## ordered Cs₁.₅Rb₀.₅CdPb (Pm)
GGA-PBEsol results
calculated largest gap near EF: 0.286 eV
calculated highest occupied to lowest unoccupied eigenvalue gap: 0.286 eV

## antifluorite rubidium oxide (Fm3̄m), neutral V_{O} defect, calculated in a cell of 24 atoms
r²SCAN results
calculated largest gap near EF: 1.015 eV
calculated highest occupied to lowest unoccupied eigenvalue gap: 0.699 eV

## strontium orthovanadate (R3̄m), Al_{V} defect, substituted fraction x = 1/8
N12-SX results
calculated largest gap near EF: 3.373 eV
calculated highest occupied to lowest unoccupied eigenvalue gap: 1.588 eV
total spin magnetic moment of the cell: 2 μB
highest spin moment of any atom: 0.516 μB
measured: undoped Sr3V2O8 (R-3m): band gap = 3.45 eV (powder, 295 K, UV-visible diffuse reflectance)

## Cd₂ZnTe₃ (Cc), I_{Te} defect (site 2 of 3), substituted fraction x = 1/18
HSE results
calculated largest gap near EF: 1.603 eV
calculated highest occupied to lowest unoccupied eigenvalue gap: 0.000 eV

## Sr₂SnI₆ (R3̄m), neutral Hᵢ defect, calculated in a cell of 36 atoms
HSE06+D3(BJ) results
calculated largest gap near EF: 1.752 eV
calculated highest occupied to lowest unoccupied eigenvalue gap: 1.752 eV
total spin magnetic moment of the cell: 1 μB
highest spin moment of any atom: 0.471 μB

## CuGaSnSe₄ (I4̄), Zn_{Ga} defect, substituted fraction x = 1/5
HSE results
calculated largest gap near EF: 1.502 eV
calculated highest occupied to lowest unoccupied eigenvalue gap: 0.000 eV
measured: undoped CuGaSnSe4 (tetragonal): band gap = 1.42 eV

## WMoS4, neutral S-on-Mo antisite in a sheet, 24-atom cell
HSE results
calculated largest gap near EF: 0.774 eV
calculated highest occupied to lowest unoccupied eigenvalue gap: 0.679 eV

## keatite (silica), Ir_{Si} defect (site 1 of 2), substituted fraction x = 1/12
M08-SO results
remark: doubtful: the run may have ended in a false, metastable or unconverged electronic or spin state
calculated largest gap near EF: 5.619 eV
calculated highest occupied to lowest unoccupied eigenvalue gap: 5.619 eV
total spin magnetic moment of the cell: 1 μB
highest spin moment of any atom: 0.677 μB
measured: undoped SiO2 (quartz, P3121): band gap = 9.0 eV (approximate)

## Rb₂KCu₃As₂ (R3̄m)
LC-ωPBE results
calculated largest gap near EF: 6.256 eV
calculated highest occupied to lowest unoccupied eigenvalue gap: 6.256 eV

## Sr2SnO4 (P42/ncm), Cd substituting for Sr, 1 in 8
LAK results
calculated largest gap near EF: 3.214 eV
calculated highest occupied to lowest unoccupied eigenvalue gap: 3.214 eV
measured: undoped Sr2SnO4 (Cmce): optical gap = 4.6 eV (roughly, at an unstated temperature, by optical absorption)

## high-pressure clinoenstatite (MgSiO3) (C2/c), Fe substituting for Si, 25% Fe
optPBE-vdW results
remark: doubtful
calculated largest gap near EF: 2.171 eV
measured: undoped MgSiO3 (enstatite, Pbca): band gap = 8.8 eV (300 K, normal-incidence specular reflectance)

## Sn₂PtS₅Se, ultrathin sheet
HSE12 results
calculated largest gap near EF: 2.812 eV
calculated highest occupied to lowest unoccupied eigenvalue gap: 2.812 eV

## ordered Sn₀.₁₂₅Ge₀.₈₇₅Se₀.₃₇₅Te₀.₆₂₅ (Pm), neutral V_{Ge} defect (site 1 of 7), calculated in a cell of 32 atoms
vdW-DF-cx results
calculated largest gap near EF: 0.363 eV
calculated highest occupied to lowest unoccupied eigenvalue gap: 0.000 eV

## ordered CsSrP₀.₅As₀.₅ (P4mm), neutral V_{Cs} defect (next to 1 P), calculated in a cell of 24 atoms
LDA results
remark: doubtful: the moment doesn't fit the electron count, so bands are partly filled on this k-mesh
calculated largest gap near EF: 0.937 eV
calculated highest occupied to lowest unoccupied eigenvalue gap: 0.000 eV

## monazite-type bismuth phosphate
PBE0 results
calculated largest gap near EF: 6.119 eV
calculated highest occupied to lowest unoccupied eigenvalue gap: 6.119 eV
measured: band gap = 4.49 eV (powder, diffuse reflectance)

## Ga₃Al₃P₅As (P2)
r2SCAN+rVV10 results
calculated largest gap near EF: 1.730 eV
calculated highest occupied to lowest unoccupied eigenvalue gap: 1.730 eV